First-principles data

| crystal | space group | case | functional | remark | result | experiment |
|---|---|---|---|---|---|---|
| tetragonal Sn2Ag | I4/mcm, no. 140 | - | TASK | - | density of states within about 0.2 eV of the Fermi energy 0.356 states/eV per atom | - |
| rhombohedral MnTi3Hf2 | R-3m, no. 166 | - | HSE06 | - | density of states within about 0.2 eV of the Fermi energy 0.870 states/eV per atom; G_VRH 53.91 GPa; Young's modulus (Voigt–Reuss–Hill average) 142.1 GPa; c11 222.3 GPa; c12 89.75 GPa; c13 82.40 GPa | - |
| cubic InRuLi2 | F-43m, no. 216 | - | HSE06 | - | density of states within about 0.2 eV of the Fermi energy 0.397 states/eV per atom; mean Fermi velocity ⟨v_F⟩ 5.622 10⁵ m/s; G_VRH 28.19 GPa; Young's modulus (Voigt–Reuss–Hill average) 75.81 GPa; c11 96.45 GPa; c12 73.78 GPa | - |
| SrTaIr | P4/nmm | - | HSE12s | - | density of states within about 0.2 eV of the Fermi energy 0.582 states/eV per atom | - |
| rhombohedral Fe3VZr2 | R-3m, no. 166 | at 8 gigapascals | r2SCAN | doubtful | density of states within about 0.2 eV of the Fermi energy 0.737 states/eV per atom; spin polarization near E_F 24.62 %; highest spin moment of any atom 2.199 μB | - |
| cubic SnCo2Sc | Fm-3m, no. 225 | (001) biaxial strain, ε_∥ = +3%, ε_⊥ = 0 | MS1 | - | density of states within about 0.2 eV of the Fermi energy 1.009 states/eV per atom; mean Fermi velocity ⟨v_F⟩ 2.585 10⁵ m/s; spin polarization near E_F -52.19 %; highest spin moment of any atom 1.317 μB | unstrained SnCo2Sc (Fm-3m): ordered moment = 0.55 μB (for Co, magnetization at 5 K) |
| Cu2Sn2AsBiSb2 | C2 | - | PBEsol | - | density of states within about 0.2 eV of the Fermi energy 0.123 states/eV per atom; G_VRH 16.89 GPa; Young's modulus (Voigt–Reuss–Hill average) 44.98 GPa; ν_H 0.331; aggregate compressional wave velocity V_P 3.145 km/s; polycrystalline transverse sound velocity 1.579 km/s | - |
| cubic RhPd3 | Pm-3m, no. 221 | - | r2SCAN | - | density of states within about 0.2 eV of the Fermi energy 1.747 states/eV per atom; Drude ħω_p (rms average over x, y and z) 7.440 eV; direction-averaged ρλ 4.342 10⁻¹⁶ Ω m² | - |
| orthorhombic NbHf2VC4 | Pmmm, no. 47 | - | HSE06 | - | density of states within about 0.2 eV of the Fermi energy 0.284 states/eV per atom | - |
| tetragonal AlGa2Ir3 | P4/mmm, no. 123 | - | TM | doubtful: the cell isn't fully relaxed | density of states within about 0.2 eV of the Fermi energy 0.361 states/eV per atom | - |
| orthorhombic PtAsO2F6 | Cmmm, no. 65 | - | vdW-DF2 | - | density of states within about 0.2 eV of the Fermi energy 0.582 states/eV per atom; spin polarization near E_F -73.56 %; highest spin moment of any atom 0.379 μB | - |
| tetragonal Al3Cu3NbTa | P4mm, no. 99 | - | PBEsol | - | density of states within about 0.2 eV of the Fermi energy 0.520 states/eV per atom | - |
| rhombohedral SnInO2 | R-3m, no. 166 | - | HSE06 | - | density of states within about 0.2 eV of the Fermi energy 0.118 states/eV per atom | - |
| TiHf2 | Cmmm | - | PBEsol | - | density of states within about 0.2 eV of the Fermi energy 1.755 states/eV per atom | - |
| orthorhombic AuMg2Ba | Cmcm, no. 63 | - | r2SCAN | doubtful | density of states within about 0.2 eV of the Fermi energy 0.520 states/eV per atom | - |
| rhombohedral Au2Pt3 | R-3m, no. 166 | shear strain of +1.5% between the [11-20] and [0001] directions | HSE06 | - | density of states within about 0.2 eV of the Fermi energy 0.700 states/eV per atom; E_strained − E_unstrained 0.270 meV/atom; τ 0.372 GPa | - |
| Nb2C | P-3m1 | +1.6% biaxial strain in the (10-10) plane | MS-B86bl | - | density of states within about 0.2 eV of the Fermi energy 0.382 states/eV per atom; mean Fermi velocity ⟨v_F⟩ 3.609 10⁵ m/s; E_strained − E_unstrained 7.506 meV/atom; average in-plane stress (σ_xx + σ_yy)/2 (tensile > 0) 5.611 GPa | - |
| cubic PdPtSi | F-43m, no. 216 | - | LDA | - | density of states within about 0.2 eV of the Fermi energy 0.461 states/eV per atom; mean Fermi velocity ⟨v_F⟩ 6.295 10⁵ m/s | - |
| orthorhombic Ru2MoW3 | Cmmm, no. 65 | in the unit cell of Nb3MoRu2 | HSE06 | - | density of states within about 0.2 eV of the Fermi energy 0.654 states/eV per atom | - |
| trigonal CuAuSc2Ge2 | P3m1, no. 156 | - | HSE06 | - | density of states within about 0.2 eV of the Fermi energy 0.128 states/eV per atom | - |
| Fe3Mo3Pt2 | R32 | - | PBEsol | - | density of states within about 0.2 eV of the Fermi energy 1.015 states/eV per atom; spin polarization near E_F -15.07 %; G_VRH 77.10 GPa; Young's modulus (Voigt–Reuss–Hill average) 207.9 GPa; c11 342.3 GPa; c12 181.3 GPa | - |
| hexagonal dinickel germanide | P63/mmc, no. 194 | (0001) biaxial strain, ε_∥ = +2%, ε_⊥ = 0 | LDA | - | density of states within about 0.2 eV of the Fermi energy 0.605 states/eV per atom; E_strained − E_unstrained 14.55 meV/atom; average in-plane stress (σ_xx + σ_yy)/2 (tensile > 0) 10.09 GPa | - |
| rhombohedral AlMo3Nb2 | R-3m, no. 166 | - | AM05+SOC | - | density of states within about 0.2 eV of the Fermi energy 0.495 states/eV per atom | - |
| rhombohedral In2CO | R-3m, no. 166 | - | LDA | - | density of states within about 0.2 eV of the Fermi energy 0.139 states/eV per atom | - |
| hexagonal MgZn3 | P63/mmc, no. 194 | - | r2SCAN+SOC | - | density of states within about 0.2 eV of the Fermi energy 0.218 states/eV per atom | - |
| trigonal MoV5 | P-3m1, no. 164 | - | r2SCAN+D3(BJ)-ATM | - | density of states within about 0.2 eV of the Fermi energy 1.370 states/eV per atom | - |
| tetragonal Al3AuPd2 | P4/mmm, no. 123 | - | HSE06 | - | density of states within about 0.2 eV of the Fermi energy 0.217 states/eV per atom | - |
| tetragonal In2AsN | P4/mmm, no. 123 | at 4 gigapascals | HSE06 | - | density of states within about 0.2 eV of the Fermi energy 0.283 states/eV per atom; mean Fermi velocity ⟨v_F⟩ 5.942 10⁵ m/s | - |
| HfPd2Cu | P4/mmm | - | LDA (VWN) | - | density of states within about 0.2 eV of the Fermi energy 0.920 states/eV per atom; mean Fermi velocity ⟨v_F⟩ 2.599 10⁵ m/s | - |
| rhombohedral SnPd2La | R-3m, no. 166 | - | optB86b-vdW | - | density of states within about 0.2 eV of the Fermi energy 0.658 states/eV per atom; mean Fermi velocity ⟨v_F⟩ 5.206 10⁵ m/s | - |
| Al3Ge | Pm-3m | - | HSE06 | - | density of states within about 0.2 eV of the Fermi energy 0.344 states/eV per atom | - |
| tetragonal Al3InLa | I4mm, no. 107 | - | PBEsol | - | density of states within about 0.2 eV of the Fermi energy 0.513 states/eV per atom; Drude ħω_p (rms average over x, y and z) 4.956 eV; basal-plane Drude plasma energy ħω_p 4.763 eV; unscreened plasma frequency along c 5.321 eV; direction-averaged ρλ 13.41 10⁻¹⁶ Ω m²; ρλ figure of merit for basal-plane transport 14.85 10⁻¹⁶ Ω m² | - |